Simulation summary

According to r2SCAN, Fe5Co2 (R-3m) has a shear modulus of 109 GPa and a Young's modulus of 276 GPa.
According to r2SCAN, Th3Ga2S2 (R-3m) has a shear modulus of 53 GPa and a Young's modulus of 137 GPa.
At the r2SCAN level, ZrTi₂Mo₂N₅ (R3̄m, no. 166) shows a shear modulus of 149 GPa and a Young's modulus of 385 GPa.
At the r2SCAN level, Ta₂VC₂ (R3̄m, no. 166) shows a shear modulus of 172 GPa and a Young's modulus of 427 GPa.
According to r2SCAN, Nb₅O₆ (P4/mmm, no. 123) has a shear modulus of 71 GPa and a Young's modulus of 189 GPa.
According to r²SCAN+rVV10, KAg₅Te₂Se (P4₂/mnm, no. 136) has a shear modulus of 13.1 GPa and a Young's modulus of 35.2 GPa.
At the r2SCAN level, AlCr2V4N7 (R-3m) (no spin) shows a shear modulus of 238 GPa and a Young's modulus of 581 GPa.
In experiments on Fe3O4 (Fd-3m), the shear modulus is 55.5 GPa (ultrasonic interferometry in a multi-anvil press). In experiments on Fe3O4 (magnetite, Fd-3m), the Young's modulus is 219 GPa. According to r²SCAN+U, Fe3O4 (C2/m) has a shear modulus of 62 GPa and a Young's modulus of 166 GPa.
At the r2SCAN level, Hf₃CdB₄ (P6̄m2, no. 187) shows a shear modulus of 115.7 GPa and a Young's modulus of 283 GPa.
At the r2SCAN level, La₅CoGa₂ (Pbam, no. 55) shows a shear modulus of 16 GPa and a Young's modulus of 42 GPa.
According to r²SCAN+U, NaFe4In5Mo6O32 (P1) has a shear modulus of 37 GPa and a Young's modulus of 97 GPa.
According to r2SCAN, Hf₂Mn₄Al₃C₃ (Cmcm, no. 63) has a shear modulus of 122 GPa and a Young's modulus of 280 GPa.
At the r²SCAN+rVV10 level, SrSn₂Sb₂ (R3̄m, no. 166) shows a shear modulus of 29 GPa and a Young's modulus of 70 GPa.
At the r2SCAN level, NdMn₂Ge₂ (I4/mmm, no. 139) shows a shear modulus of 56 GPa and a Young's modulus of 136 GPa.
At the r2SCAN level, Th₄Mn₂Ni₈Be₃Si₃As₄N₄ (I4/mmm, no. 139) shows a shear modulus of 59 GPa and a Young's modulus of 151 GPa.
According to r2SCAN, Ti₄Cu₈In₃Al (Pm3̄m, no. 221) has a shear modulus of 57 GPa and a Young's modulus of 150 GPa.
According to r2SCAN, NiPd₅In₂ (P4/nmm, no. 129) has a shear modulus of 49 GPa and a Young's modulus of 133 GPa.
According to r2SCAN, Hf2Mn3Ge (R-3m) has a shear modulus of 95 GPa and a Young's modulus of 213 GPa.
According to r2SCAN, Mg7Al22O40 (Cm) has a shear modulus of 112 GPa and a Young's modulus of 284 GPa.
According to r2SCAN, ZrGe2 (Fddd) has a shear modulus of 87 GPa and a Young's modulus of 210 GPa.
According to r2SCAN, MoReOs6 (P-6m2) has a shear modulus of 252 GPa and a Young's modulus of 625 GPa.
In experiments on B2O3 (amorphous), the shear modulus is 6.9 GPa and the Young's modulus is 17 GPa. According to r2SCAN, boric oxide-II has a shear modulus of 171 GPa and a Young's modulus of 386 GPa.
According to r²SCAN+U, ferric fluoride (I4₁/amd, no. 141) has a shear modulus of 40 GPa and a Young's modulus of 106 GPa.
At the r²SCAN+D4 level, Ge₂As₂Te₅ (P3̄m1, no. 164) shows a shear modulus of 20 GPa and a Young's modulus of 48 GPa.
According to r2SCAN, hydrophilite (calcium dichloride) has a shear modulus of 14 GPa and a Young's modulus of 34 GPa.
Measurements on NiO (Fm-3m) find a shear modulus of 90.8 GPa (at 298 K, from the elastic constants) and a Young's modulus of 231.9 GPa (single crystal, 298 K). At the r2SCAN level, NiO (P63/mmc) shows a shear modulus of 88 GPa and a Young's modulus of 232 GPa.
According to r2SCAN, FeCo₄Ga (C2/m, no. 12) has a shear modulus of 86 GPa and a Young's modulus of 223 GPa.
According to r²SCAN+U, ZnMn₆O₇ (R3, no. 146) has a shear modulus of 28 GPa and a Young's modulus of 78 GPa.
According to r2SCAN, Pt8ReO4(PO4)(SO4)6 (P-4) has a shear modulus of 15 GPa and a Young's modulus of 39 GPa.
At the r2SCAN level, TiB₄ (Immm, no. 71) shows a shear modulus of 197 GPa and a Young's modulus of 459 GPa.
According to r2SCAN, ScNb3Fe8 (P-3m1) has a shear modulus of 88 GPa and a Young's modulus of 221 GPa.
At the r2SCAN level, W2GeSi3 (Pmma) shows a shear modulus of 195 GPa and a Young's modulus of 452 GPa.